Simulation summary

1. rock-salt tin monotelluride: SevenNet-l3i5 (machine-learned potential) Hill-averaged shear modulus GH 22.17 GPa, Young's modulus (Voigt–Reuss–Hill average) 55.91 GPa, elastic tensor component C11 107.2 GPa, elastic tensor component C12 4.92 GPa, elastic tensor component C44 11.67 GPa, Poisson's ratio (Hill) 0.261 [measured: shear modulus = 20.8 GPa (isotropic average of measured elastic constants), Young's modulus = 51.2 GPa (ultrasonic pulse echo), C11 = 112.5 GPa (298 K), C12 = 7.5 GPa (298 K), C44 = 11.33 GPa (rock salt, 300 K), Poisson's ratio = 0.3 (ultrasonic pulse echo)]
2. B2 RuGa (space group Pm-3m): PET-OMAD-S (machine-learned potential) Hill-averaged shear modulus GH 89.58 GPa, Young's modulus (Voigt–Reuss–Hill average) 234.8 GPa, elastic tensor component C11 296.9 GPa, elastic tensor component C12 161.2 GPa, elastic tensor component C44 107.9 GPa, Poisson's ratio (Hill) 0.310
3. α-quartz SiO2 (space group P3221): PBE+D3(BJ) Hill-averaged shear modulus GH 43.87 GPa, Young's modulus (Voigt–Reuss–Hill average) 101.8 GPa, elastic tensor component C11 90.65 GPa, elastic tensor component C12 22.30 GPa, elastic tensor component C13 26.00 GPa [measured: shear modulus = 45 GPa (quartz, isotropic polycrystalline average), Young's modulus = 76 GPa (quartz, single crystal, whisker, tensile along whisker axis), C11 = 86.6 GPa (α-quartz, single crystal, approximately constant field), C12 = 6.99 GPa (quartz, single crystal, constant electric field), C13 = 12.4 GPa (α-quartz, single crystal, approximately constant field)]
4. TiFe2Pd (space group P4mm): EAM (force field) (remark: doubtful: it relaxed to a cell whose proportions differ from the given one's by over 8%) Hill-averaged shear modulus GH 40.67 GPa, Young's modulus (Voigt–Reuss–Hill average) 111.5 GPa, elastic tensor component C11 192.8 GPa, elastic tensor component C12 136.4 GPa, elastic tensor component C13 141.8 GPa, elastic tensor component C33 136.9 GPa
5. orthorhombic InGa2As2Sb (space group Imm2, no. 44): DFT (r2SCAN) (remark: doubtful) Hill-averaged shear modulus GH 34.72 GPa, Young's modulus (Voigt–Reuss–Hill average) 86.54 GPa, Poisson's ratio (Hill) 0.246, hardness (Vickers, empirical estimate) 5.243 GPa, longitudinal wave velocity of the polycrystalline aggregate 4.336 km/s, transverse acoustic velocity vT in polycrystalline form 2.515 km/s
6. orthorhombic LiLaCdAs2 (space group Pmmm, no. 47), constrained to the LiLaCdP2 lattice: PET-OMat-S (machine-learned potential) Hill-averaged shear modulus GH 36.73 GPa, Young's modulus (Voigt–Reuss–Hill average) 95.53 GPa, Poisson's ratio (Hill) 0.301, longitudinal wave velocity of the polycrystalline aggregate 4.385 km/s, transverse acoustic velocity vT in polycrystalline form 2.341 km/s, Debye characteristic temperature from elastic data 285.8 K
7. GaAlNP (space group P3m1): PET-OMat-S (machine-learned potential) Hill-averaged shear modulus GH 61.07 GPa, Young's modulus (Voigt–Reuss–Hill average) 154.8 GPa, elastic tensor component C11 193.1 GPa, elastic tensor component C12 66.23 GPa, elastic tensor component C13 63.18 GPa, elastic tensor component C33 231.2 GPa
8. hexagonal cadmium(II) telluride: PET-OMat-S (machine-learned potential) Hill-averaged shear modulus GH 12.80 GPa, Young's modulus (Voigt–Reuss–Hill average) 33.91 GPa, elastic tensor component C11 50.97 GPa, elastic tensor component C12 26.74 GPa, elastic tensor component C13 19.30 GPa, elastic tensor component C33 57.92 GPa [measured: CdTe (F-43m): shear modulus = 14.2 GPa; CdTe (zincblende, F-43m): Young's modulus = 37 GPa]